MACE-MPA-0 (machine-learned potential) predicts that orthorhombic Sr2OI2 (space group Ibam) (biaxially strained by -0.5% in the (100) plane) has a V/N of 32.9 Å³/atom. When unstrained Sr2OI2 (Ibam) is measured, the volume is 31.09 Å³/atom (173 K, diffraction).

SevenNet-0 (machine-learned potential) gives monoclinic RuPd4PtSi3 (space group Pm) a V/N of 14.5 Å³/atom.

r²SCAN predicts that Ti6AlSb (space group P-6m2) (at 7.5 GPa) has a V/N of 16.3 Å³/atom.

PET-MAD-S 1.6 (machine-learned potential) gives orthorhombic ordered Ba0.5Ca0.5Hf0.5Zr0.5O3 (space group Pmmm) (pressure: 3 GPa) a V/N of 14.0 Å³/atom.

PET-OMat-S (machine-learned potential) predicts that Nb4AsP3 (space group C2) (-1.2% uniaxial strain along [010]) has a V/N of 16.5 Å³/atom.

GFN1-xTB (tight binding) predicts that rhombohedral Bi2Te2Se (space group R-3m) (biaxially strained by -3% in the (0001) plane) has a V/N of 28.0 Å³/atom.

PET-MAD-S 1.6 (machine-learned potential) predicts that tetragonal In4CuAg (space group I422) (+2% uniaxial strain parallel to [001]) has a V/N of 21.1 Å³/atom.

PET-OMat-S (machine-learned potential) gives trigonal NbHf5CN5 (space group P3m1) a V/N of 11.7 Å³/atom.